First-principles data

Mo (Im-3m), at a pressure of 5 GPa | DFT-r2SCAN | volume: 15.4 Å^3/atom; vs experiment: Mo (Im-3m) at ambient pressure: volume = 15.59 Å³/atom (diffraction)
zinc blende ZnS (F-43m), +3% biaxial strain parallel to (001) | DFT-PBEsol | volume: 19.5 Å^3/atom; vs experiment: unstrained ZnS (F-43m): volume = 19.09 Å³/atom (diffraction)